tetragonal BaMn₂Bi₂ (space group I4/mmm) by r2SCAN+rVV10 (remark: not the ground state) => average DOS within approximately ±0.4 eV of the Fermi level 0.537 states/eV per atom, degree of spin polarisation around EF -43.97 %, largest on-site spin moment 4.514 μ_B; vs measured: ordered moment 3.83 μB (for Mn, at 4 K, by neutron diffraction, on a single crystal)
trigonal Ag₂Cu₅Al₅ (space group P3m1), nickel at the silver position (Ni_Ag) (next to 9 Ag and 3 Cu), 1 in every 8 substituted by DFT-PBEsol => substitution energy E_sub 0.40 eV
SrCaB4C4 (space group I422) by DFT-HSE06 => crystallographic density Dx 3.227 g/cc, mean NN distance 1.788 angstrom, a-axis length 5.364 angstrom, lattice parameter c 7.833 angstrom, average distance from Sr to its 16 nearest neighbors 2.833 angstrom, average distance from Ca to its 16 nearest neighbors 2.833 angstrom
monoclinic ScHf₃Al₈ (space group Cm) by DFT-PBEsol => average DOS within approximately ±0.4 eV of the Fermi level 0.370 states/eV per atom
Mg5CuO6 (space group C2/m) by HISS => theoretical occupied-unoccupied gap 4.529 eV, largest on-site spin moment 0.792 μ_B
monoclinic Sr₄O₃F₂ (010) surface (space group C2/m), 7.2 Å thick layer by optPBE-vdW => CBM depth below vacuum 2.18 eV
orthorhombic InGaBAs₃ (space group Imm2), tin at the indium position (Sn_In), 1 in every 5 substituted by r2SCAN+rVV10 (remark: doubtful: it includes the strain energy of another functional's geometry) => substitution energy E_sub 1.06 eV
tetragonal CaCo₂P₂ (100) surface (space group P4/nmm), 3.8 Å thick layer by DFT-r2SCAN => net magnetization 0.26 μB per atom
LaIr2SnSb (space group P4/nmm), (100) surface, 6.6 Å film by DFT-PBEsol => average DOS within approximately ±0.2 eV of the Fermi level 0.720 states/eV per atom
monoclinic SnIn₂Te₄ (space group C2/m) by r2SCAN+rVV10 => average DOS within approximately ±0.4 eV of the Fermi level 0.266 states/eV per atom
tetragonal Ti₂Rh (space group I4/mmm), sodium at the rhodium position (Na_Rh), 1 in every 9 substituted by optPBE-vdW => substitution energy E_sub 3.96 eV
BeO (space group F-43m) by LAK => theoretical smallest valence-to-conduction band gap at the same k-point 9.089 eV; vs measured: BeO (wurtzite, P63mc): band gap 10.5 eV (approximate value)
cubic caesium hexafluorocobaltate(IV) (space group Fm-3m), nickel at the cobalt position (Ni_Co), 1 in every 4 substituted by WC => average DOS within approximately ±0.4 eV of the Fermi level 0.370 states/eV per atom, degree of spin polarisation around EF -90.64 %, net μ_spin per cell 2.99 μ_B, largest on-site spin moment 0.796 μ_B
monoclinic Ba₂Bi₂O₂Te₃ (010) surface (space group C2/m), 8.7 Å thick layer by DFT-HSE06 => CBM depth below vacuum 2.91 eV
SiGe (space group P63mc), neutral Si vacancy (site 2 of 3), 36-atom cell by DFT-r2SCAN (remark: doubtful) => net μ_spin per cell 0.222 μ_B, largest on-site spin moment 0.048 μ_B
Ba3RuFe2O9 (space group P-3m1) by SevenNet-0 (machine-learned potential) => atomic volume 13.5 Å^3/atom
tetragonal Mn₃Fe₄ (100) surface (space group I4mm), 3.7 Å thick layer by DFT-PBEsol (remark: doubtful) => mean NN distance 2.352 angstrom, film thickness (nucleus to nucleus) 3.214 angstrom, smallest interatomic separation 2.235 angstrom
Mg14GaSn (space group Amm2), neutral Mg vacancy (site 6 of 7), 32-atom cell, from the pure elements by DFT-PBEsol => E_form 0.64 eV
trigonal Pd₂AuTe₆ (space group P-31m) by PET-OMAD-S (machine-learned potential) => polycrystalline shear modulus in the Voigt-Reuss-Hill approximation 29.90 GPa, Young's modulus E in the Hill approximation 78.96 GPa, c11 124.1 GPa, c12 50.25 GPa, c13 57.57 GPa, c33 87.34 GPa
orthorhombic Pt₄Zn₃Al (space group Fmmm) by DFT-HSE06 => average DOS within approximately ±0.4 eV of the Fermi level 0.183 states/eV per atom
monoclinic Zr₂TeSe₃ (space group Cm) by DFT-PBEsol => average distance from Te to its 6 nearest neighbors 2.939 angstrom, average distance from Se to its 6 nearest neighbors 2.912 angstrom
Ca₃Pd₂Au, thin (110)-oriented layer, thickness: approx. 7 Å by DFT-r2SCAN => average DOS within approximately ±0.2 eV of the Fermi level 0.293 states/eV per atom
tetragonal RaZnPF (space group P4/nmm) by DFT-PBEsol => compression modulus 59 GPa
CaAg2Ge2 (space group I4/mmm), (100) surface, 8.6 Å film by DFT (LDA) => electron work function 4.21 eV
SrSnS3 (space group R-3), (11-20) surface, 13.6 Å film by r2SCAN+rVV10 => IP 6.12 eV
orthorhombic RhAl₃ (space group Pnma) by PET-OMat-S (machine-learned potential) => Debye temperature (elastic) 410.4 K
monoclinic Pb₃SnS₃Se (space group Cm), neutral lead-on-tin antisite defect (Pb_Sn) (next to 6 S), 48-atom cell, chemical potentials of the pure elements by optB88-vdW => E_form -0.33 eV
orthorhombic Rh₅Cu₂ (space group Immm) by DFT-PBEsol => atomic volume 13.0 Å^3/atom
rhombohedral SnZrBr₆ (space group R-3) by PET-OMat-S (machine-learned potential) => c44 13.62 GPa, Poisson's ratio from the Hill-averaged bulk and shear moduli 0.161, longitudinal sound speed in the polycrystalline material 2.366 km/s, aggregate shear-wave velocity VS 1.504 km/s, Debye temperature (elastic) 151.3 K
rhombohedral PtSSe (space group R-3m), phosphorus at the selenium position (P_Se), 1 in every 8 substituted by HSE06+D3(BJ) => theoretical occupied-unoccupied gap 0.000 eV, theoretical maximum gap around the Fermi energy 0.302 eV
trigonal SnSiTe₃ (space group P-31m), 2D form, 1 layer thick by rVV10 => electron work function 5.09 eV
monoclinic In₂Ga₂STe₅ (010) surface (space group Cm), 4.2 Å thick layer by DFT-r2SCAN => theoretical smallest valence-to-conduction band gap at the same k-point 1.638 eV